First-principles data

compound; space group; observed; method; result
Ba2P2TeO9; P-1; -; r²SCAN; "ρ_calc 4.69 g/cc; formation energy with respect to competing phases -10 meV/atom; cohesive energy 5.37 eV atom⁻¹"
rhombohedral B2 O6 Sn3; R-3c; -; r2SCAN+rVV10; "m*_DOS,e 7.01 mₑ; lightest principal electron mass 1.63 mₑ; m*e along the heaviest axis 2.65 mₑ; energy of the next band above the CBM at the same k-point, relative to the CBM 0.00 eV; density of states effective mass of holes mdh 5.15 mₑ; hole effective mass in the lightest direction 2.70 mₑ"
tetragonal Bi2 Li4 Te1; I4/mmm; -; optB86b-vdW; "ρ_calc 5.71 g/cc; formation energy with respect to competing phases 54 meV/atom; DOS at the Fermi level 0.20 per eV per atom"
Be4WN4; P63/mmc; -; r²SCAN; "ρ_calc 6.41 g/cc; formation energy with respect to competing phases 189 meV/atom; cohesive energy 5.60 eV atom⁻¹; DOS at the Fermi level 0.05 per eV per atom"
monoclinic I3 Sb1; Cc; I3 Sb1 (R-3): formation enthalpy -100.4 kJ/mol (298 K); r2SCAN+rVV10; formation energy -0.33 eV atom⁻¹
monoclinic Cr2 Fe1 Se4; C2/m; -; r²SCAN; formation energy -0.69 eV atom⁻¹
tetragonal Ba1 Sb1 Tl2; P4/mmm; -; GGA-PBEsol; formation energy -0.48 eV atom⁻¹
rhombohedral Bi2 Se4 Sn1; R-3m; -; r2SCAN with spin-orbit coupling; E_inv (r2SCAN, negative for inverted bands) 0.11 eV
rhombohedral K4 P2 Zn1; R-3m; -; G₀W₀@r2SCAN (with r2SCAN's spin-orbit coupling added); "calculated Eg^dir (G0W0+SOC) 2.25 eV; calculated Eg,dir − Eg (G0W0+SOC) 0.06 eV"
rhombohedral Ca1 Cl6 Te1; R-3; -; r²SCAN; ε∞ (r2SCAN) 3.87
orthorhombic Ba1 Rh1 Si1; Pnma; -; r²SCAN; "photon-energy span of the hyperbolic band 0.00 eV; C* 7; perceptual lightness L* 70; colour coordinate a* -1; color coordinate b* 7; α_sol (flat surface) 56 %"
tetragonal Cl1 Hf1 N1; P4/nmm; -; r2SCAN+rVV10; net magnetic moment μ 0.00 μ_B/atom
orthorhombic Hf1 O3 Pb1; Ima2; Hf1 O3 Pb1 (perovskite, Pbam): band gap 3.4 eV (optical measurement); HSE06; calculated direct band gap 3.91 eV
hexagonal Ir2 Li5 Pd1 Pt2; P-6m2; -; r2SCAN+rVV10; "transport spin polarization (negative if minority spins dominate) 0.0 %; √⟨v_F²⟩ 7.28 10⁵ m/s; minimum plasma energy ħω_p over all directions 0.47 eV; electron mean free path–resistivity product λρ_0 9.6 10⁻¹⁶ Ω m²; minimum ρλ over the transport axes 6.4 10⁻¹⁶ Ω m²; resistivity–mean free path product along the least favorable axis 624.2 10⁻¹⁶ Ω m²"
monoclinic O6 Pb1 V2; Cm; O6 Pb1 V2 (Pnma): formation enthalpy -1842 kJ/mol (room-temperature solution calorimetry); r2SCAN+rVV10; formation energy -2.29 eV atom⁻¹
orthorhombic Ca1 Pd1 Sn1; Pnma; -; r²SCAN; "√⟨v_F²⟩ 5.99 10⁵ m/s; anisotropy ratio of the plasma frequency (max/min) 1.28"
tetragonal B3 La1 Mg1 Si1; I4/mmm; -; r²SCAN; atomic volume 14.7 Å^3/atom
tetragonal Ag1 Ca2 H6; I4/mmm; -; r²SCAN; "ρ_calc 3.45 g/cc; cohesive energy 2.68 eV atom⁻¹; DOS at the Fermi level 0.097 per eV per atom"
tetragonal In1 Pt4 Si1 Zn1; P4/mmm; -; r²SCAN; formation energy -0.61 eV atom⁻¹
RaBa; Pm-3m; -; r²SCAN; formation energy 0.01 eV atom⁻¹
orthorhombic Al2 Ba3 Si2; Immm; -; r²SCAN; electron-phonon resistivity at 300 K 88.1 micro-ohm cm
D019 Mg0.25Cd0.75; -; formation enthalpy -20.8 kJ/mol for MgCd3 (298 K); r²SCAN; formation energy -0.07 eV atom⁻¹
orthorhombic Ga1 O1; Pbca; -; r2SCAN+rVV10 with independent particles and HSE06's gap; "ion-clamped dielectric constant within the independent-particle approximation (IPA) 3.98; reciprocal dispersive power 19.3; difference in optical absorption threshold between polarizations 1.30 eV; absorption coefficient at 589 nm 0.00 per μm"
tetragonal F1 I1 Y1; P4/nmm; -; rev-vdW-DF2; atomic volume 22.8 Å^3/atom